| formula | symmetry | system | theory | remark | result | measured |
|---|---|---|---|---|---|---|
| C2N2O6S2 | C2/c | at 3 GPa | r2SCAN+D3(BJ) | - | electron band mass 3.06 mₑ | - |
| CaLaGa4 | F-43m | on the lattice of CaLaAl4 | r2SCAN+SOC | - | DOS near EF (about ±0.2 eV) 0.549 states/eV per atom | - |
| Ag₂MoTe₄ | I4̄2m | - | r2SCAN+rVV10 | - | K0 23 GPa | - |
| IrGe₄ | P3₁21 | - | r2SCAN | - | volume per atom 18 Å³/atom | - |
| Mg₃Al₂O₆ | R3m | - | LAK | doubtful: it includes the strain energy of another functional's geometry | formation energy from the elements -3.1 eV atom⁻¹ | - |
| V₅Ru₃ | P4/mmm | +2.25% (001) biaxial strain, out-of-plane dimension fixed | rVV10 | - | DOS near EF (about ±0.2 eV) 1.232 states/eV per atom; strain energy per atom 22.10 meV per atom; average of the two in-plane principal stresses (tension taken as positive) 10.88 GPa | - |
| Cu₂SnTe₃ | Cmc2₁ | - | r2SCAN | - | volume per atom 29 Å³/atom | - |
| Ba2Ge2AsP3 | C2 | +0.8% uniaxial strain along [001] | HSE06 | - | maximum first-shell P–neighbour separation r_max 2.337 Å; mean transverse normal strain -0.297 % | - |
| Sr₃Fe₃Si₂NbO₁₄ | P321 | parallel spin configuration | DD-RSH-CAM | doubtful: differences from other cells or methods may come from unequal k-meshes, smearings or other settings | largest local spin magnetic moment μ_spin 4.395 μ_B | Sr3Fe3Si2NbO14 (P321): ordered moment = 3.87 μB (for Fe, 1.8 K, neutron powder diffraction) |
| Ti₂CoNi₂Si₄ | P3̄m1 | - | PBEsol | - | K0 168 GPa | - |
| Mo4AuGeC2 | P-6m2 | - | r2SCAN | - | formation energy from the elements 0.0 eV atom⁻¹ | - |
| Zr₂Ta₃Cr | R3̄m | uniaxial strain ∥ [11̄00]: +1.2% | r2SCAN | - | length of lattice vector a 5.711 Å; lattice constant c 12.20 Å; ρ 11.33 g/cm³; mean nearest-neighbour distance 2.748 Å; shortest Ta nearest-neighbour distance 2.611 Å; maximum first-shell Ta–neighbour separation r_max 3.240 Å | - |
| RbSbV₂O₆ | I4̄2m | - | r2SCAN | - | ρ 5.902 g/cm³; mean nearest-neighbour distance 2.058 Å; length of lattice vector a 5.421 Å; lattice constant c 7.756 Å; mean distance between the antimony site and the 12 closest atoms 2.723 Å | - |
| Fe3CoSi4 | R3 | +2.4% biaxial strain in the (0001) plane | OFR2 | - | magnetization M 0.4 μB per atom | - |
| BaPb₂Te₃ | P3̄m1 | ε_biax = +1% in the (0001) plane | PBEsol | - | optical absorption threshold at 10 per micron 1.741 eV; optical reflectivity at a wavelength of 589 nm 52.42 %; refractive index n (λ = 589 nm) 5.730; optical constant k at λ = 589 nm 1.697; refractive index n (λ = 193 nm) 1.289; optical constant k at λ = 193 nm 1.256 | - |
| KTlI₂ | R3̄m | under 8 GPa | r2SCAN | - | hole effective mass (harmonic mean over directions) 0.532 mₑ | - |
| Ca2LuNi7P3 | I-4m2 | - | HSE06 | - | DOS near EF (about ±0.4 eV) 0.314 states/eV per atom | - |
| AgSn2Sb | P4/mmm | - | LDA | - | formation energy from the elements 0.1 eV atom⁻¹ | - |
| MgZnPbTiO₆ | R3 | - | r2SCAN | - | formation energy from the elements -2.2 eV atom⁻¹ | - |
| distrontium nitride | R3̄m | - | rev-vdW-DF2 | - | volume per atom 29 Å³/atom | - |
| Ba₄ZrTaRu₂O₁₂ | R3̄m | ε_biax = -0.5% in the (0001) plane | r2SCAN+D3(BJ) | - | DOS near EF (about ±0.4 eV) 0.226 states/eV per atom; spin polarization near the Fermi level -99.00 %; largest local spin magnetic moment μ_spin 0.947 μ_B | - |
| KHg₂F₅ | Immm | - | PET-MAD-S 1.6 (machine-learned potential) | - | volume per atom 16 Å³/atom | - |
| H₆MnO₃F₃ | R3m | - | PBEsol | doubtful | volume per atom 10 Å³/atom | H6MnO3F3 (P21/c): volume = 9.83 Å³/atom (293 K, diffraction) |
| Co₈Al | I4/mmm | antiferromagnetic order between adjacent (001) planes | mBEEF | - | magnetization M 0.0 μB per atom | - |
| LaCuGe | P6̄m2 | ε_biax = -0.75% in the (0001) plane | vdW-DF3-opt1 | - | DOS near EF (about ±0.2 eV) 0.672 states/eV per atom; average electron speed at the Fermi level 2.657 10⁵ m/s; strain energy per atom 1.920 meV per atom; average of the two in-plane principal stresses (tension taken as positive) -1.460 GPa | - |
| NaLiZrF₆ | P312 | constrained to the NaLiTiF₆ lattice | HSE06 | - | calculated Eg^dir 9.227 eV | - |
| KZnBi | P4/nmm | - | HSE06 | - | calculated E_gap 0.0 eV | - |
| C6H6F8O6 | C2/c | at 4 GPa | r2SCAN+D3(BJ) | - | volume per atom 9 Å³/atom | C6H6F8O6 (C2/c) at ambient pressure: volume = 11.06 Å³/atom (293 K, diffraction) |
| Pt₂Cu₄Al | C2/m | constrained to the Co₂Cu₄Al lattice | PBEsol | - | calculated E_gap 0.0 eV | - |
| Mg2HfBiO6 | R3 | -1.2% biaxial strain in the (0001) plane | PBEsol | - | DOS near EF (about ±0.2 eV) 0.480 states/eV per atom; strain energy per atom 3.400 meV per atom; average of the two in-plane principal stresses (tension taken as positive) -3.622 GPa | - |
| AlPS₂Se₂ | P1 | - | HSE06 | - | length of lattice vector a 5.810 Å; b-axis lattice constant 5.822 Å; lattice constant c 5.957 Å; ρ 3.082 g/cm³; mean nearest-neighbour distance 2.143 Å | - |
| ordered Si₀.₇₅Ge₀.₂₅S₂ | I4̄2m | - | LDA | - | hole effective mass (harmonic mean over directions) 0.888 mₑ | - |